Mg₂CuGaSe₄ [I4̄2m] (+2.4% uniaxial deformation along [110], cell otherwise fixed) was studied in DFT-HSE06, where its computed smallest direct gap equals 2.119 eV. Ag₂CuGeS₄ [I4̄] was studied in DFT (LDA), where its density of states within about 0.2 eV of the Fermi level equals 0.655 states/eV per atom. Within DFT-PBEsol, Mg₂CdSc₆Zn₃ [Cmmm] is found to have a formation energy of -0.26 eV per atom. In the lab, BiSBr (Pnma) shows a volume of 26.00 Å³/atom (diffraction). Within r2SCAN+rVV10, BiSBr [P63mc] is found to have a volume of 29.8 Å³ per atom. Within DFT (LDA), CaZnAsI [R3̄m] is found to have a hole mass (harmonic mean over directions) of 0.266 m_e. Within DFT-r2SCAN, ordered Mg₀.₅Zn₀.₅SiSb₁.₅P₀.₅ [P1] (under uniaxial strain of -1.6% in the [001] direction) (remark: without LO-TO splitting) is found to have a highest zone-center phonon of 440 cm⁻¹. ZrFe₄Au [F4̄3m] was studied in SCAN+rVV10, where its volume equals 13.7 Å³ per atom. Pt6MgAl [Fm-3m] was studied in DFT-HSE06, where its density of states within about 0.4 eV of the Fermi level equals 0.527 states/eV per atom, its shear modulus (Hill average) equals 94.76 GPa, its Young's modulus (Hill average) equals 249.8 GPa, its highest zone-centre vibration of the computed cell equals 287.0 cm⁻¹, its energy of mixing from Pt3Al and Pt3Mg in the I4/mcm structure equals -6.464 meV/atom and its Poisson's ratio (Hill average) equals 0.318.